NbO2 (niobium dioxide) (No. 12), temperature: 300 K / r2SCAN meta-GGA / phononic part of the thermal conductivity: 11 W/(m K) / κ_L (isotopically pure): 11 W/(m K) / lattice thermal conductivity of a polycrystal with 100 nm grains: 6.5 W/(m K) / thermal diffusivity α (lattice only): 4.7 mm²/s / C_V per unit volume: 2.34 MJ/(m³ K) / specific-heat-weighted anharmonic phonon linewidth in percent of frequency: 1.2 [experiment: NbO2 (I41/a): thermal conductivity 2.9 W/(m K) (film, 52 nm, along c, 295 K, time-domain thermoreflectance)]
Sr3BiN (P63/mmc), at 600 K / r2SCAN+rVV10 / phononic part of the thermal conductivity: 1.6 W/(m K) / κ_L (isotopically pure): 1.6 W/(m K) / lattice thermal conductivity of a polycrystal with 100 nm grains: 1.4 W/(m K) / thermal diffusivity α (lattice only): 1.1 mm²/s / C_V per unit volume: 1.40 MJ/(m³ K) / specific-heat-weighted anharmonic phonon linewidth in percent of frequency: 5.7
Ca4AsPO (No. 107), temperature: 300 K / r2SCAN meta-GGA / phononic part of the thermal conductivity: 2.1 W/(m K) / κ_L (isotopically pure): 2.1 W/(m K) / lattice thermal conductivity of a polycrystal with 100 nm grains: 1.6 W/(m K) / thermal diffusivity α (lattice only): 1.2 mm²/s / C_V per unit volume: 1.70 MJ/(m³ K) / specific-heat-weighted anharmonic phonon linewidth in percent of frequency: 6.6
Ba3Ca2Si2N6 (No. 15), temperature: 600 K / r2SCAN meta-GGA / phononic part of the thermal conductivity: 1.5 W/(m K) / κ_L (isotopically pure): 1.5 W/(m K) / lattice thermal conductivity of a polycrystal with 100 nm grains: 1.3 W/(m K) / thermal diffusivity α (lattice only): 0.69 mm²/s / C_V per unit volume: 2.22 MJ/(m³ K) / specific-heat-weighted anharmonic phonon linewidth in percent of frequency: 3.7
Ba3Hf2O5S2 (No. 139), temperature: 600 K / r2SCAN meta-GGA / lattice contribution to the thermal conductivity parallel to a: 3.0 W/(m K) / lattice thermal conductivity κ_l in the b direction: 3.0 W/(m K) / κ_L,c: 1.4 W/(m K)
inverse spinel copper ferrite (No. 74), temperature: 600 K / r2SCAN+U / phononic part of the thermal conductivity: 7.5 W/(m K) / κ_L (isotopically pure): 7.5 W/(m K) / lattice thermal conductivity of a polycrystal with 100 nm grains: 5.1 W/(m K) / thermal diffusivity α (lattice only): 2.0 mm²/s / C_V per unit volume: 3.65 MJ/(m³ K) / specific-heat-weighted anharmonic phonon linewidth in percent of frequency: 3.8
SrSiO3 (P-1), at 300 K / r2SCAN meta-GGA / lattice contribution to the thermal conductivity parallel to a: 2.2 W/(m K) / lattice thermal conductivity κ_l in the b direction: 2.4 W/(m K) / κ_L,c: 2.3 W/(m K)
AgIrTeO6 (P-31c), at 300 K / r2SCAN meta-GGA / phononic part of the thermal conductivity: 6.1 W/(m K) / κ_L (isotopically pure): 6.1 W/(m K) / lattice thermal conductivity of a polycrystal with 100 nm grains: 4.1 W/(m K) / thermal diffusivity α (lattice only): 2.5 mm²/s / C_V per unit volume: 2.48 MJ/(m³ K) / specific-heat-weighted anharmonic phonon linewidth in percent of frequency: 1.8
Mo2TeSeS2 (No. 156), temperature: 300 K / r2SCAN+rVV10 (remark: metallic, and in good metals electrons carry most of the heat; the lattice part leaves out scattering by electrons, so may be too high) / phononic part of the thermal conductivity: 35 W/(m K) / κ_L (isotopically pure): 40 W/(m K) / lattice thermal conductivity of a polycrystal with 100 nm grains: 16 W/(m K) / thermal diffusivity α (lattice only): 19 mm²/s / C_V per unit volume: 1.81 MJ/(m³ K) / specific-heat-weighted anharmonic phonon linewidth in percent of frequency: 0.32
ScRuSbO6 (No. 102), temperature: 300 K / r2SCAN meta-GGA / lattice contribution to the thermal conductivity parallel to a: 21 W/(m K) / lattice thermal conductivity κ_l in the b direction: 21 W/(m K) / κ_L,c: 27 W/(m K)
green phase Y211, temperature: 600 K / r2SCAN meta-GGA / phononic part of the thermal conductivity: 2.3 W/(m K) / κ_L (isotopically pure): 2.3 W/(m K) / lattice thermal conductivity of a polycrystal with 100 nm grains: 1.9 W/(m K) / thermal diffusivity α (lattice only): 0.78 mm²/s / C_V per unit volume: 2.88 MJ/(m³ K) / specific-heat-weighted anharmonic phonon linewidth in percent of frequency: 5.0
Li8TaNb7O24 (R3), at 600 K / r2SCAN meta-GGA / phononic part of the thermal conductivity: 2.3 W/(m K) / κ_L (isotopically pure): 2.3 W/(m K) / lattice thermal conductivity of a polycrystal with 100 nm grains: 2.1 W/(m K) / thermal diffusivity α (lattice only): 0.63 mm²/s / C_V per unit volume: 3.61 MJ/(m³ K) / specific-heat-weighted anharmonic phonon linewidth in percent of frequency: 7.8
Sr2Cu(AsO4)2 (No. 12), temperature: 300 K / r2SCAN meta-GGA / phononic part of the thermal conductivity: 1.8 W/(m K) / κ_L (isotopically pure): 1.8 W/(m K) / lattice thermal conductivity of a polycrystal with 100 nm grains: 1.6 W/(m K) / thermal diffusivity α (lattice only): 0.88 mm²/s / C_V per unit volume: 2.05 MJ/(m³ K) / specific-heat-weighted anharmonic phonon linewidth in percent of frequency: 4.7
DyNiBi (No. 216), temperature: 600 K / r2SCAN meta-GGA / phononic part of the thermal conductivity: 4.9 W/(m K) / κ_L (isotopically pure): 4.9 W/(m K) / lattice thermal conductivity of a polycrystal with 100 nm grains: 3.8 W/(m K) / thermal diffusivity α (lattice only): 2.6 mm²/s / C_V per unit volume: 1.86 MJ/(m³ K) / specific-heat-weighted anharmonic phonon linewidth in percent of frequency: 1.9
MgGaF5 (P212121), at 300 K / r2SCAN meta-GGA / phononic part of the thermal conductivity: 4.0 W/(m K) / κ_L (isotopically pure): 4.0 W/(m K) / lattice thermal conductivity of a polycrystal with 100 nm grains: 3.1 W/(m K) / thermal diffusivity α (lattice only): 1.3 mm²/s / C_V per unit volume: 3.00 MJ/(m³ K) / specific-heat-weighted anharmonic phonon linewidth in percent of frequency: 2.9
BiScO3 (bismuth scandate) (No. 148), temperature: 300 K / r2SCAN meta-GGA / phononic part of the thermal conductivity: 2.5 W/(m K) / κ_L (isotopically pure): 2.5 W/(m K) / lattice thermal conductivity of a polycrystal with 100 nm grains: 2.1 W/(m K) / thermal diffusivity α (lattice only): 1.0 mm²/s / C_V per unit volume: 2.50 MJ/(m³ K) / specific-heat-weighted anharmonic phonon linewidth in percent of frequency: 6.4
ZnAlPS (No. 160), temperature: 600 K / r2SCAN meta-GGA / lattice contribution to the thermal conductivity parallel to a: 10 W/(m K) / lattice thermal conductivity κ_l in the b direction: 10 W/(m K) / κ_L,c: 8.5 W/(m K)
Cu2NiSnO4 (P2/m), at 300 K / r2SCAN+U / lattice contribution to the thermal conductivity parallel to a: 15 W/(m K) / lattice thermal conductivity κ_l in the b direction: 17 W/(m K) / κ_L,c: 34 W/(m K)
CaV4O9 (No. 85), temperature: 600 K / r2SCAN+U / lattice contribution to the thermal conductivity parallel to a: 5.3 W/(m K) / lattice thermal conductivity κ_l in the b direction: 5.3 W/(m K) / κ_L,c: 2.3 W/(m K)
Cu2BeGeTe4 (I-4), at 600 K / r2SCAN+rVV10 / phononic part of the thermal conductivity: 5.5 W/(m K) / κ_L (isotopically pure): 5.6 W/(m K) / lattice thermal conductivity of a polycrystal with 100 nm grains: 2.9 W/(m K) / thermal diffusivity α (lattice only): 3.4 mm²/s / C_V per unit volume: 1.61 MJ/(m³ K) / specific-heat-weighted anharmonic phonon linewidth in percent of frequency: 3.1
CdAl2SeS3 (No. 1), temperature: 300 K / r2SCAN meta-GGA / lattice contribution to the thermal conductivity parallel to a: 6.2 W/(m K) / lattice thermal conductivity κ_l in the b direction: 6.0 W/(m K) / κ_L,c: 6.8 W/(m K)
MgCdSeS (P3m1), at 300 K / r2SCAN+rVV10 / lattice contribution to the thermal conductivity parallel to a: 10 W/(m K) / lattice thermal conductivity κ_l in the b direction: 10 W/(m K) / κ_L,c: 6.9 W/(m K)
Ba6SeS5 (C2/m), at 600 K / r2SCAN+rVV10 / lattice contribution to the thermal conductivity parallel to a: 2.6 W/(m K) / lattice thermal conductivity κ_l in the b direction: 2.5 W/(m K) / κ_L,c: 2.7 W/(m K)
NaCe3GeS7 (No. 173), temperature: 300 K / r2SCAN meta-GGA / phononic part of the thermal conductivity: 1.9 W/(m K) / κ_L (isotopically pure): 2.0 W/(m K) / lattice thermal conductivity of a polycrystal with 100 nm grains: 1.3 W/(m K) / thermal diffusivity α (lattice only): 1.2 mm²/s / C_V per unit volume: 1.68 MJ/(m³ K) / specific-heat-weighted anharmonic phonon linewidth in percent of frequency: 1.9
PbZrO3 (lead zirconate) (No. 148), temperature: 600 K / r2SCAN+rVV10 / lattice contribution to the thermal conductivity parallel to a: 3.4 W/(m K) / lattice thermal conductivity κ_l in the b direction: 3.4 W/(m K)
Gd2SiO5 (P21/c), at 600 K / r2SCAN meta-GGA / phononic part of the thermal conductivity: 1.3 W/(m K) / κ_L (isotopically pure): 1.3 W/(m K) / lattice thermal conductivity of a polycrystal with 100 nm grains: 1.2 W/(m K) / thermal diffusivity α (lattice only): 0.43 mm²/s / C_V per unit volume: 2.90 MJ/(m³ K) / specific-heat-weighted anharmonic phonon linewidth in percent of frequency: 7.6
La2Fe2S5 (No. 36), temperature: 300 K / r2SCAN meta-GGA / phononic part of the thermal conductivity: 0.82 W/(m K) / κ_L (isotopically pure): 0.82 W/(m K) / lattice thermal conductivity of a polycrystal with 100 nm grains: 0.73 W/(m K) / thermal diffusivity α (lattice only): 0.44 mm²/s / C_V per unit volume: 1.86 MJ/(m³ K) / specific-heat-weighted anharmonic phonon linewidth in percent of frequency: 6.4
Gd3MnGaS7 (P63), at 300 K / r2SCAN meta-GGA / phononic part of the thermal conductivity: 1.7 W/(m K) / κ_L (isotopically pure): 1.8 W/(m K) / lattice thermal conductivity of a polycrystal with 100 nm grains: 1.2 W/(m K) / thermal diffusivity α (lattice only): 0.97 mm²/s / C_V per unit volume: 1.80 MJ/(m³ K) / specific-heat-weighted anharmonic phonon linewidth in percent of frequency: 2.4
double perovskite Sr2TbRuO6, temperature: 300 K / r2SCAN meta-GGA / phononic part of the thermal conductivity: 3.1 W/(m K) / κ_L (isotopically pure): 3.1 W/(m K) / lattice thermal conductivity of a polycrystal with 100 nm grains: 2.3 W/(m K) / thermal diffusivity α (lattice only): 1.3 mm²/s / C_V per unit volume: 2.46 MJ/(m³ K) / specific-heat-weighted anharmonic phonon linewidth in percent of frequency: 2.9
Ba2Nb5O9 (No. 123), temperature: 600 K / r2SCAN meta-GGA (remark: metallic, and in good metals electrons carry most of the heat; by r2SCAN, their part is 31 W/(m K) at 300 K; the lattice part leaves out scattering by electrons, so may be too high) / phononic part of the thermal conductivity: 4.7 W/(m K) / κ_L (isotopically pure): 4.7 W/(m K) / lattice thermal conductivity of a polycrystal with 100 nm grains: 3.7 W/(m K) / thermal diffusivity α (lattice only): 1.6 mm²/s / C_V per unit volume: 2.92 MJ/(m³ K) / specific-heat-weighted anharmonic phonon linewidth in percent of frequency: 2.8
V2OF4 (No. 15), temperature: 600 K / r2SCAN+U / lattice contribution to the thermal conductivity parallel to a: 3.9 W/(m K) / lattice thermal conductivity κ_l in the b direction: 3.8 W/(m K) / κ_L,c: 5.0 W/(m K)
MgMn2F6 (R-3), at 300 K / r2SCAN+U / lattice contribution to the thermal conductivity parallel to a: 2.5 W/(m K) / lattice thermal conductivity κ_l in the b direction: 2.5 W/(m K) / κ_L,c: 4.2 W/(m K)